We ran SevenNet-l3i5 (machine-learned potential) on ScAl₂InO₆ (R3) and found that its formation energy per atom is -2.7 eV per atom.

When the ordered CdSe₀.₅Te₀.₅ (100) surface (Pmn2₁) (4.4 Å thick layer) is calculated with PBEsol+D3(BJ), the IP is 5.8 eV.

We ran PBEsol on ScLaBiFeO6 (R3) (remark: not the ground state; doubtful) and found that its mh* (harmonic average over directions) is 3.285 m0 and its excess enthalpy over a mechanical mixture of R3 ScBi₂FeO₆ and R3 ScLa₂FeO₆ is 4.601 meV per atom.

We ran PBE on Na3CuO2 (R-3c) and found that its electron band mass is 0.84 m0.

We ran PBEsol on a fluorine dopant on a carbon site in Ti₄CN₃ (Pm3̄m) (sublattice concentration 1/4) and found that its density of states within about 0.4 eV of the Fermi energy is 0.407 states/eV per atom.

We ran GLLB-SC on zincblende AlSb and found that its calculated lowest direct band-gap energy E_dir is 2.604 eV. Experiment gives AlSb (F-43m) a smallest direct gap of 2.39 eV (extrapolated to 0 K).

When the Sn₄Ge₃ (001) surface (C2/m) (6.2 Å thick layer) is calculated with PBE, the WF is 4.1 eV.

When TiSi (Cmmm) is calculated with PBE, the density of states within about 0.2 eV of the Fermi energy is 0.549 states/eV per atom.

When LiAlI₄ (P4̄m2) is calculated with PBE+D3 (remark: doubtful: the gap is so narrow that the bands may be crossed or inverted), the calculated band-gap energy is 0.1 eV.

When ordered Cd₀.₅Zn₀.₅Te (P4̄m2) is calculated with PBE, the a-axis lattice constant is 4.505 Å and the length of lattice vector c is 6.439 Å.

We ran PBE on a sheet of In₆Te₃SeS₂ (remark: doubtful) and found that its IP is 5.6 eV.

When a sheet of Sn₂PtSSe₅ (Cm) (2L) is calculated with PBE+D3(BJ) (remark: doubtful), the electron band mass is 0.73 m0.

We ran LDA (VWN) on ε-Fe and found that its density of states within about 0.2 eV of the Fermi energy is 1.178 states/eV per atom and its avg. Fermi velocity vF is 3.725 10⁵ m/s.

When Hf substituting for Ti in TiNbO4 (I-4m2) (1 in 5) is calculated with PBEsol, the total spin magnetic moment of the cell is 3.005 Bohr magnetons and the largest local magnetic moment (spin contribution) is 0.359 Bohr magnetons.

When Cl substituting for Se in Pt2S2SeTe (P3m1) (1 in 4) is calculated with r2SCAN+rVV10 (remark: doubtful: it includes the strain energy of another functional's geometry), the substitution energy is 0.5 eV.

When the (001) surface of wulfenite (PbMoO4) (I41/a) (12.0 Å film) is calculated with PBE, the calculated band-gap energy is 2.6 eV.

When a neutral Ru-on-Mn antisite in Be4MnRu (P63mc) (36-atom cell) is calculated with PBE, the density of states within about 0.4 eV of the Fermi energy is 0.483 states/eV per atom, the spin polarization near EF is 27.21 %, the total spin magnetic moment of the cell is 13.62 Bohr magnetons and the largest local magnetic moment (spin contribution) is 2.544 Bohr magnetons.

We ran PBEsol on a chlorine dopant on a selenium site in Li₄BaSe₂I₂ (P4/mmm) (12.5% Cl doping) and found that its calculated largest energy gap near the Fermi level is 1.808 eV and its calculated gap between the highest occupied and lowest unoccupied levels is 0.000 eV.

We ran PET-OMAD-S (machine-learned potential) on ordered In₀.₇₅Al₀.₂₅P (Amm2) and found that its cell volume per atom is 24 Å3/atom.

When VNbO4 (I-4m2) is calculated with PBEsol, the a-axis lattice constant is 3.859 Å, the length of lattice vector c is 9.629 Å, the theoretical density is 4.813 g/cc, the mean NN distance is 1.970 Å and the smallest interatomic separation is 1.969 Å.

When the rutile RuO₂ (001) surface (20.1 Å thick layer) is calculated with PBEsol, the mean NN distance is 1.912 Å, the extent of the slab's atomic coordinates along the surface normal is 18.39 Å and the smallest interatomic separation is 1.822 Å.

When the 3R-AgAlO₂ (112̄0) surface (7.3 Å thick layer) is calculated with PBEsol (remark: doubtful: it includes the strain energy of another functional's geometry), the surface energy is 1.4 J/m².

When a sheet of 2H-TaS₂ (P6₃/mmc) (2L) is calculated with r2SCAN+D3(BJ), the mean NN distance is 2.466 Å, the vertical distance between the top and bottom atoms is 9.168 Å and the mean interlayer distance is 6.061 Å.

When a neutral tellurium vacancy defect in Ge₄SSe₂Te (Pm) (32-atom simulation cell, with respect to the elemental phases) is calculated with SevenNet-l3i5 (machine-learned potential) (remark: doubtful: it includes the strain energy of another functional's geometry), the ΔEf is 1.3 eV.

We ran PBE+D3(BJ) on Sn substituting for Zn in Li3Zn (Fm-3m) (1 in 8) and found that its density of states within about 0.4 eV of the Fermi energy is 0.406 states/eV per atom.

We ran PET-OMat-S (machine-learned potential) on Ta₂NbP₃ (P6̄2m) and found that its formation energy per atom is -0.9 eV per atom.

We ran HSE03 on a (001) film of YN (about 7 Å thick) and found that its calculated band-gap energy is 1.1 eV.

We ran PBE on the ordered Sc₀.₆In₀.₄N (010) surface (Immm) (4.6 Å thick layer) and found that its calculated lowest direct band-gap energy E_dir is 1.154 eV.

When CoMgCr4O8 (F-43m) is calculated with AM05 (remark: not the ground state), the calculated gap between the highest occupied and lowest unoccupied levels is 0.000 eV.

When YTiO₃ (R3c) is calculated with PBEsol (remark: doubtful: it includes the strain energy of another functional's geometry), the formation energy per atom is -3.3 eV per atom.

When SiC₃ (P4̄m2) is calculated with Tersoff (force field), the cell volume per atom is 9 Å3/atom.

When a neutral platinum-on-germanium antisite defect in PtGe₂ (Pnnm) (platinum-rich, 24 atoms/cell) is calculated with LDA (remark: doubtful: it includes the strain energy of another functional's geometry), the ΔEf is 0.5 eV.